First-principles data

- hafnium tungstate (space group P-3m1, trigonal): PET-OMat-S+D3(BJ) (machine-learned potential) lowest optical phonon at the zone centre (negative if imaginary) 39.36 cm⁻¹
- zinc orthovanadate (space group P-1, triclinic), under 15 GPa: optB88-vdW+U computed band gap 2.69 eV [measured: Zn3V2O8 (Cmce) at ambient pressure: band gap = 2.96 eV (powder, UV-vis absorption edge with integrating sphere)]
- TiTaCu2 (space group P2/m, monoclinic): PET-MAD-S 1.6 (machine-learned potential) (remark: without LO-TO splitting) highest zone-center phonon 241 cm-1
- LiTaOsSi (space group F-43m): PBE0 computed band gap 1.77 eV
- Ga2B6N5P3 (space group P3m1, trigonal): DFT-HSE06 volume 9.4 Å³/atom
- orthorhombic cesium lead bromide: HLE16 computed band gap 4.05 eV
- magnesium metaborate (space group C2/c, monoclinic): vdW-DF2 formation energy -2.77 eV/atom
- BeNaAgSiSe4 (space group I-4), -1.6% uniaxial strain along [110]: DFT-r2SCAN energy relative to the unstrained cell 0.485 meV/atom, uniaxial stress, positive in tension -0.433 GPa
- Y2PdNiAl4 (space group Amm2, orthorhombic): LAK density of states within about 0.2 eV of the Fermi level 0.388 states/eV per atom
- PdPt7In4 (space group P-1, triclinic): DFT-HSE06 density of states within about 0.4 eV of the Fermi level 0.268 states/eV per atom, energy of mixing from Pd2In and Pt2In in the C2/m structure -9.370 meV/atom
- RbNaCdSnCl6 (space group R3, rhombohedral): AM05 mean electronic relative permittivity 3.645, long-wavelength refractive index (mean over directions) 1.909, birefringence (extraordinary less ordinary index) -0.044
- Mg4HgS2Se3 (space group R3m, rhombohedral): DFT-HSE06 computed band gap 1.70 eV
- Cs2Hg3Hf2S8 (space group P-1, triclinic): DFT-r2SCAN formation energy -1.12 eV/atom
- Mn2IrGe (space group P4/mmm, tetragonal): DFT-HSE06 formation energy -0.27 eV/atom
- Li4SO3H4 (space group Pm, monoclinic): DFT-HSE06 formation energy -1.37 eV/atom
- Ni2TaAl3 (space group Cmmm, orthorhombic): DFT (LDA) computed band gap 0.00 eV